Experimentally, Co2MnSi (Fm-3m) has a Debye temperature of 520 K (calorimetric, low-temperature specific heat). According to r2SCAN meta-GGA, Co2MnSi (space group P4/mmm) (remark: metallic, and in good metals electrons carry most of the heat) has a κe at 300 K (Wiedemann–Franz, PBEsol) of 100 W/m·K, a B/G of 1.84, a compressional wave velocity of 7.25 km/s, a S-wave velocity VS of 4.07 km/s, an average sound velocity of 4.53 km/s, a ΘD of 607 K and a minimum lattice thermal conductivity κ_min of 1.7 W/m·K.
At the r2SCAN meta-GGA level, Ta2Cu (space group I4/mcm) (remark: metallic, and in good metals electrons carry most of the heat) shows a Wiedemann–Franz electronic thermal conductivity at 300 K of 18 W/m·K, a B/G of 2.14, a compressional wave velocity of 4.82 km/s, a S-wave velocity VS of 2.59 km/s, an average sound velocity of 2.89 km/s, a ΘD of 343 K and a minimum lattice thermal conductivity κ_min of 0.88 W/m·K.
According to r2SCAN meta-GGA, PdCuAgAu (space group P4mm) (remark: metallic, and in good metals electrons carry most of the heat) has a Wiedemann–Franz electronic thermal conductivity at 300 K of 310 W/m·K, a B/G of 3.93, a compressional wave velocity of 3.90 km/s, a S-wave velocity VS of 1.70 km/s, an average sound velocity of 1.92 km/s, a ΘD of 230 K and a minimum lattice thermal conductivity κ_min of 0.66 W/m·K.
At the r2SCAN meta-GGA level, Y2Ga2Te (space group R-3m) (remark: metallic, and in good metals electrons carry most of the heat) shows a Wiedemann–Franz electronic thermal conductivity at 300 K of 26 W/m·K, a B/G of 1.37, a compressional wave velocity of 4.79 km/s, a S-wave velocity VS of 2.92 km/s, an average sound velocity of 3.22 km/s, a ΘD of 331 K and a minimum lattice thermal conductivity κ_min of 0.70 W/m·K.